First-principles data

* Ag₈Ta (I4/mmm, no. 139), at 6 GPa: EAM (force field) volume 16.8 Å^3/atom
* YCaSe₂ (P6₃/mmc, no. 194): AM05 volume 24.4 Å^3/atom
* TiV₄C₅ (R-3m, no. 166): r2SCAN volume 9.1 Å^3/atom
* Al₂Ga₂BaO₇ (R32, no. 155): PBEsol volume 18.0 Å^3/atom
* HgS (R3m): PBEsol volume 25.5 Å^3/atom; vs expt.: HgS (F-43m): volume 25.05 Å³/atom (diffraction)
* HfSr₂Se₄ (P2₁/m, no. 11): r2SCAN volume 30.9 Å^3/atom
* AlZnBa₂ (Imm2, no. 44), (100) biaxial strain, ε = -2.25%: HSE06 volume 32.1 Å^3/atom
* Cu₄RbFr₃ (Pmmm, no. 47), (001) biaxial strain, ε = +1%: vdW-DF2 volume 45.8 Å^3/atom
* V4Cu (Fmmm), at 12 GPa: r²SCAN+rVV10 volume 12.0 Å^3/atom
* Zn₄SiGe₃O₁₂ (Cm, no. 8), (010) biaxial strain, ε = +2%: PBEsol volume 13.6 Å^3/atom
* Co₇Ni₂ (Immm, no. 71), (100) biaxial strain, ε = +2%: r2SCAN volume 11.0 Å^3/atom
* ZrW₄TaN₆ (P-6m2, no. 187): MACE-MPA-0 (machine-learned potential) volume 10.4 Å^3/atom